First-principles data

Task: estimate the PET-OMat-S (machine-learned potential) result for Hf2TaS2Se4 [Cm, #8] (remark: doubtful: it includes the strain energy of another functional's geometry).
Answer: heat of formation -1.2 eV atom⁻¹

Q: What does GFN1-xTB (tight binding) give for B6AsN5 [P31m, #157]?
A: The theoretical Vickers hardness (H_v, empirical model) is 39.37 GPa, the longitudinal sound velocity v_l (polycrystalline) is 12.67 km s⁻¹, the transverse elastic wave velocity in the polycrystal is 7.963 km s⁻¹ and the θ_D^el is 1360 K.

Q: What does AM05 give for the VNbCN (11-20) surface [P3m1, #156] (8.7 Å thin film)?
A: The electronic DOS in a window of about ±0.2 eV centered on the Fermi energy is 0.695 states/eV per atom.

Q: What does DFT (PBE) give for Mg3B2S6 [Pnnm, #58]?
A: The a-axis lattice constant is 5.652 Å, the b is 6.823 Å and the unit-cell edge length c is 10.61 Å.

Q: What does LAK give for Ni2TlS2 [I4/mmm]?
A: The electronic DOS in a window of about ±0.4 eV centered on the Fermi energy is 0.900 states/eV per atom.

Task: estimate the DFT (PBE) result for SnGe3 [Cc, #9] (remark: doubtful: it includes the strain energy of another functional's geometry).
Answer: mixing enthalpy (reference states: Sn and Ge, both in space group Ia-3) 12.79 meV per atom

Q: What does DFT (r2SCAN) give for YScCu2 [P4/mmm]?
A: The electronic DOS in a window of about ±0.4 eV centered on the Fermi energy is 0.660 states/eV per atom, the VRH shear modulus G is 38.73 GPa, the E_VRH is 100.6 GPa and the mixing energy relative to YCu and ScCu in the Pm-3m structure is 32.20 meV per atom.

Task: estimate the DFT (LDA) result for a Ge dopant on a Si site (GeSi) (next to 2 Si, 3 Ti and 4 Zr) in ZrTiSi2 [Pmn2_1, #31] (substituted fraction x = 1/16).
Answer: electronic DOS in a window of about ±0.4 eV centered on the Fermi energy 0.378 states/eV per atom

Task: estimate the LDA (VWN) result for a freestanding sheet of 2H-SnS2 [P-3m1, #164] (2-layer stack).
Answer: calculated min. direct gap 1.564 eV
In experiments on bulk SnS2 (P-3m1), the smallest direct gap is 2.88 eV (optical measurement).

Q: What does DFT (PBE) give for Mo7RuN8 [P-3m1] (remark: doubtful: it includes the strain energy of another functional's geometry)?
A: The heat of formation is -0.5 eV atom⁻¹.

Q: What does revPBE give for a Pb dopant on an Al site (PbAl) (site 5 of 6) in Al6PAs5 [P3m1, #156] (substituted fraction x = 1/18) (remark: doubtful)?
A: The total spin moment m_s of the cell is 0.141 μ_B and the maximum site-projected spin moment is 0.030 μ_B.

Q: What does TPSS give for the (001) face of karrooite (MgTi2O5) (10.1 Å thin film)?
A: The electron affinity is 3.8 eV.